- Mg4S3Br2 (P-3m1): HSE06 calculated band-gap energy 4.29 eV
- YAsTe (Pnma): r2SCAN+rVV10 formation energy per atom -1.39 eV/atom
- ordered Rb₀.₂Li₀.₈F (I4₁/amd, no. 141): r2SCAN0 calculated lowest direct bandgap 11.24 eV, volumetric mass density 3.25 g/cm^3
- CaKNaSn (F4̄3m, no. 216), start: r²SCAN: GW (G0W0 from r2SCAN) calculated band-gap energy 1.40 eV
- YbLu2Te4 (Cmmm): r2SCAN+rVV10 (remark: the magnetic order is undecided) maximum atomic magnetic moment μ_max 0.27 μ_B, magnetisation μ0M 0.01 T, magnitude of the spin polarisation P at the Fermi energy 81 %, energy change from FM to the most stable non-FM ordering 0.1 meV per magnetic atom
- AuRbS (C2/c, no. 15): HSE06 calculated band-gap energy 2.68 eV
- PtRuV (I4₁/amd, no. 141): r2SCAN G-modulus 142 GPa, Young's modulus (Y) 360 GPa
- EuO₇P₂Rb (R3m, no. 160): the free ion's multiplets theoretical free-ion effective moment per f ion at 300 K 3.1 μ_B
- Mg₂SnTe₄ (I4̄, no. 82): PBE cell volume per atom 36.1 Å³ per atom
- Ni₄O₉Ta₂ (Pbcn, no. 60): derived from a Pourbaix diagram (r2SCAN+U, with tabulated energies of ions and oxides) maximum Pourbaix decomposition energy per Ni atom at pH 14 from 0.6 to 1.5 V 0.36 eV
- RbTaF6 (P6322): PBE cell volume per atom 23.4 Å³ per atom
- PtIrF8 (C2): r2SCAN formation energy per atom -1.51 eV/atom